HSE run on ordered In0.8Ga0.2N (I4/m), -0.8% uniaxial strain along [100] finished: average volume per atom = 12 Å^3/atom
HISS run on MnRb3Cl5 (I4/mcm) finished: average volume per atom = 32 Å^3/atom
PET-OMat-S (machine-learned potential) run on Ta2Ru3CrN6 (C2/m) finished: average volume per atom = 10 Å^3/atom
r²SCAN+D3(BJ)-ATM run on 2H-tantalum disulfide, +1% biaxial strain in the (0001) plane finished: average volume per atom = 20 Å^3/atom; vs expt.: unstrained TaS2 (P63/mmc): volume 19.18 Å³/atom (diffraction)
HSEsol+SOC run on CaLaSe2 (P4/mmm), -0.75% biaxial strain in the (001) plane finished: average volume per atom = 26 Å^3/atom
PET-OMAD-S (machine-learned potential) run on Zr4SiN5 (R-3m) finished: average volume per atom = 11 Å^3/atom
r²SCAN run on NbV3Mo2Si2 (Pmm2), +1% uniaxial strain along [010] finished: average volume per atom = 14 Å^3/atom
PET-OMat-S (machine-learned potential) run on Pd6ZnHf (P4/mmm) finished: average volume per atom = 16 Å^3/atom
r²SCAN+rVV10 run on SnPbS2 (Amm2), +0.5% biaxial strain in the (001) plane finished: average volume per atom = 25 Å^3/atom
SevenNet-l3i5 (machine-learned potential) run on Ca2LaScCu2Se6 (Pm) finished: average volume per atom = 24 Å^3/atom
SCAN run on A15 trichromium silicide, +3% biaxial strain in the (001) plane finished: average volume per atom = 12 Å^3/atom; vs expt.: unstrained Cr3Si (Pm-3n): volume 11.81 Å³/atom (diffraction)
LDA run on ZnAu6Nb (P4/mmm) finished: average volume per atom = 17 Å^3/atom
GGA-PBEsol run on Cu7Co3 (C2/m) finished: average volume per atom = 11 Å^3/atom
rVV10 run on C7H5AtO2 (P21) finished: average volume per atom = 12 Å^3/atom
r²SCAN+D3(BJ) run on LaHAt2 (R3m) finished: average volume per atom = 32 Å^3/atom
MACE-MPA-0 (machine-learned potential) run on CdLi4N2 (C2/m), +2.4% biaxial strain in the (0001) plane finished: average volume per atom = 12 Å^3/atom
PET-OMAD-S (machine-learned potential) run on post-perovskite magnesium metagermanate, +1% biaxial strain in the (001) plane finished: average volume per atom = 9 Å^3/atom; vs expt.: unstrained MgGeO3 (C2/c): volume 10.88 Å³/atom (293 K, diffraction)
r²SCAN run on CsVN2 (Fd-3m), +0.5% uniaxial strain along [110] finished: average volume per atom = 18 Å^3/atom
HSE run on BiZnSrSb (I4/mmm) finished: average volume per atom = 29 Å^3/atom
GGA-PBEsol run on CuIrBa2O6 (I4/m), +3% biaxial strain in the (100) plane finished: average volume per atom = 14 Å^3/atom
HSE run on In4Ag5Ni (C2/m) finished: average volume per atom = 21 Å^3/atom
r²SCAN run on MoSi2-type AlCr2, at 6 GPa finished: average volume per atom = 12 Å^3/atom
MS-PBEl run on CsTaCl6 (R-3) finished: average volume per atom = 39 Å^3/atom
GGA-PBEsol run on AlOs8 (I4/mmm) finished: average volume per atom = 14 Å^3/atom